ZrNbN₂ (P6₃/mmc, no. 194) by r2SCAN -> density 7.78 g/cm³, energy above competing phases 117 meV/atom, cohesive energy 6.94 eV/atom, states at Fermi level 0.52 per eV per atom
Lu₂GeI₂ (R-3m, no. 166), temperature: 900, bands: hse06, carriers: electrons, doping: 19 by perturbation theory (r2SCAN) -> electronic permittivity, as AMSET was given it 10.0
Na₈Al₄Ta₃NbO₂₀ (0 1 2) surface (P2₁/m, no. 11) by r2SCAN -> surface energy 1.30 J/m²
TiTaMo (C2/m, no. 12) by r2SCAN -> theoretical band gap 0.00 eV
In₂Te (P-3m1, no. 164), spin-orbit: if heavy by the Boltzmann equation for a metal (r2SCAN, scaled by Ziman's formula, with PBEsol's spin-orbit correction) -> phonon-limited resistivity at 77 K by Ziman's formula 7.65 μΩ cm
Pt₃Te₄ (P-3m1, no. 164), spin-orbit: if heavy by the Boltzmann equation for a metal (on r2SCAN's electron-phonon coupling, with PBEsol's spin-orbit correction) -> phonon-limited resistivity at 300 K 33.81 μΩ cm, phonon-limited resistivity at 300 K along the best direction in r2SCAN, with any correction for spin-orbit coupling 24.68 μΩ cm, ratio of the highest to the lowest resistivity by direction in r2SCAN, with any correction for spin-orbit coupling 5.28, mean free path of electrons at 300 K in r2SCAN, with any correction for spin-orbit coupling 8.5 nm, Drude lifetime of the electrons at 300 K in r2SCAN, with any correction for spin-orbit coupling 14.1 fs, resistivity at 300 K of a square wire 8 nm wide in r2SCAN, with any correction for spin-orbit coupling 43.5 μΩ cm [observed: Pt3Te4 (trigonal layered mitrofanovite, R-3m): resistivity 26 μΩ cm (single crystal, in the basal plane, 295 K, four-point probe)]
Sb3AsO6 (R-3m) by r2SCAN+rVV10 -> density 5.31 g/cm³, energy above competing phases 9 meV/atom, cohesive energy 4.26 eV/atom
ThMo₆S₈ (R-3, no. 148) by an independent-particle absorption spectrum (r2SCAN, shifted to HSE06's gap) -> long-wave birefringence by independent particles 0.213, spread of the onset of absorption between polarisations 0.00 eV, long-wave refractive index by independent particles 3.89, electronic permittivity by independent particles 15.12, limiting solar efficiency of a film 100 nm thick 24.6 %, theoretical height of the onset of absorption above the band gap 0.19 eV
ZnSi₄C₄ (P-3m1, no. 164) by r2SCAN -> formation energy -0.08 eV per atom
IrAsS (Pbca, no. 61) by r2SCAN+rVV10 -> net magnetic moment 0.00 μB per atom
HgTaS2 (P-6m2), gap: HSE06 by an index that was given by hand (remark: with an index that was given by hand) -> mask's difference in best focus between two pitches 7.9 nm, thickness for an optical density of 3 at 193 nm 66 nm, contrast of the mask's dense lines 95.9 %, film's refractive index n at 193 nm 1.50, film's extinction coefficient k at 193 nm 1.66
tetratitanium heptaoxide (C2/m, no. 12) by r2SCAN -> bulk modulus 184 GPa
Pt₂SnO₆ (Pnnm, no. 58) by r2SCAN -> volume 11.2 Å³ per atom
KTl6In7S14 (R-3) by r2SCAN -> density 6.17 g/cm³, energy above competing phases 5 meV/atom, cohesive energy 3.32 eV/atom
V5B6 (Cmmm) by r2SCAN -> density 5.59 g/cm³, energy above competing phases 4 meV/atom, cohesive energy 6.39 eV/atom, states at Fermi level 0.34 per eV per atom
MgNb₃O₅ (P-1, no. 2) by r2SCAN+U -> volume 12.8 Å³ per atom
tantalum oxydichloride (C2/m, no. 12), element: O, hole: whole by r2SCAN, with a whole hole -> first inflection of the O K edge with a whole hole 531.3 eV, first peak of the O K edge with a whole hole 531.9 eV, cross-section at the first peak of the O K edge with a whole hole 1.198 Mb, tallest peak of the O K edge with a whole hole 531.9 eV
PbCuOSe (P4/nmm, no. 129) by r2SCAN, for the best-conducting or the mean polarisation -> energy of the lowest plasmon for the best-conducting or the mean polarisation 1.59 eV
Cd4OS3 (Pmn21) by r2SCAN -> density 5.14 g/cm³, energy above competing phases 37 meV/atom, cohesive energy 2.87 eV/atom
stannic pyrophosphate (P6₃/m, no. 176) by HSE06 -> net magnetic moment 0.00 μB per atom
C₃H₅NS₂ (P-1, no. 2) by HSE06 -> theoretical least direct gap 3.82 eV
CuAl₃SiAs₄Te (P1, no. 1) by a fit to the RPA's screening (on r2SCAN's bands) -> inverse range of the screening 1.19 Å⁻¹
Sc₂₅Pt₄Au₂₁Sn₂₁Sb₄ (R3m, no. 160) by r2SCAN+rVV10 -> Young's modulus 137 GPa
PtSi₂As₂ (P2₁/c, no. 14) by r2SCAN+rVV10 -> volume 18.2 Å³ per atom
SrLa₄Pb₂GeBi (1 1 -2) surface (C2/m, no. 12) by r2SCAN -> surface energy 0.82 J/m²
HfW₃O₈ (P3m1, no. 156) by r2SCAN -> theoretical band gap 1.14 eV
L12 MgAg₃ by r2SCAN -> density 8.28 g/cm³, energy above competing phases 6 meV/atom, cohesive energy 2.70 eV/atom, states at Fermi level 0.28 per eV per atom
SbTe (R-3m, no. 166) by r2SCAN+D4 -> density 6.78 g/cm³, energy above competing phases 141 meV/atom, states at Fermi level 0.54 per eV per atom
Nb₂V₄O₉ (P-3c1, no. 165) by r2SCANh -> largest atomic moment 1.91 μB, magnetisation 0.00 T
Zr4O5N2 (Cc), temperature: 300 by Boltzmann equation in PET-MAD, on a structure that the potential relaxed and DFT didn't -> share of the lattice thermal conductivity that is tunnelling between modes at 300 K by the Boltzmann equation in a learned potential 25.08 %, share of the heat-carrying phonons' scattering that is by four-phonon collisions at 300 K by the Boltzmann equation in a learned potential 7.1 %, free path beyond which half of the heat is carried at 300 K by the Boltzmann equation in a learned potential 62.1 nm, lattice thermal conductivity along a at 300 K by the Boltzmann equation in a learned potential 4.05 W/(m K), lattice thermal conductivity along b at 300 K by the Boltzmann equation in a learned potential 4.00 W/(m K), lattice thermal conductivity along c at 300 K by the Boltzmann equation in a learned potential 3.91 W/(m K)
ZrNb₅C₅ (2 0 1) surface (C2/m, no. 12) by r2SCAN -> work function 3.34 eV
CaCu₄Au (10-10) surface (P-6m2, no. 187) by r2SCAN -> surface energy 1.19 J/m²